At the MACE-MPA-0 (machine-learned potential) level, a substitutional Br impurity at the Cl site in YOCl (yttrium oxychloride) (R3̄m, rhombohedral) (1-in-8 replacement) (remark: doubtful: it includes the strain energy of another functional's geometry) shows a substitutional energy of 0.44 eV.

At the HSEsol level, a substitutional Cd impurity at the Ca site in CaHfN₂ (R3̄m, rhombohedral) (1-in-16 replacement) shows a calculated largest spacing between adjacent energy levels near the Fermi level of 1.393 eV and a calculated energy separation between the highest filled and lowest empty states of 1.393 eV.

According to r2SCAN, a substitutional Sn impurity at the Bi site (site 2 of 2) in xilingolite (Pb₃Bi₂S₆) (25% Sn doping) has an a-axis length of 13.41 angstrom, a lattice constant b of 4.111 angstrom, a lattice parameter c of 21.13 angstrom, a doped-site bond distance d_avg, averaged over the 6 nearest neighbours of 2.761 angstrom and a change in cell volume per atom of -1.194 %.

According to PBEsol, the (101̄1) surface of AgCu₂Sn₄ (R3̄m, rhombohedral) (7.4 Å thick film) has an E_surf of 0.68 J/m2.

At the r²SCAN+rVV10 level, the (110) surface of MgYNiCu (F4̄3m, cubic) (4.6 Å thick film) (remark: doubtful: the k-mesh, or the interpolation on it, may be too coarse) shows a DOS near E_F (about ±0.2 eV) of 0.704 states/eV per atom.

In the lab, AgGaSe2 (I-42d) shows a band gap of 1.83 eV. According to DD-RSH-CAM, chalcopyrite silver gallium selenide has a calculated largest spacing between adjacent energy levels near the Fermi level of 1.744 eV and a calculated energy separation between the highest filled and lowest empty states of 1.744 eV.

According to mBEEF, the (110) surface of NiSnSb (Pmn21) (8.7 Å film) has a DOS near E_F (about ±0.2 eV) of 0.429 states/eV per atom.

At the PBEsol level, HfTa₃C₂ (P6₃/mmc, hexagonal) shows a DOS near E_F (about ±0.4 eV) of 0.590 states/eV per atom.